Calculated properties

HfWC [#156] / PBE / ΔHf -0.45 eV per atom
W2Ta [#139] / PBEsol (remark: without LO-TO splitting) / highest-frequency Γ mode without LO–TO splitting 210 1/cm
AuGa2 [Fm-3m], +3% uniaxial strain along [001] / PBE+D4 / atomic volume 19.0 A^3/atom [experiment: unstrained AuGa2 (Fm-3m): volume 18.57 Å³/atom (diffraction)]
Nowotny–Juza lithium zinc arsenide / HSE06@PBE / computed energy gap 1.55 eV [experiment: band gap 1.51 eV (300 K, optical absorption edge)]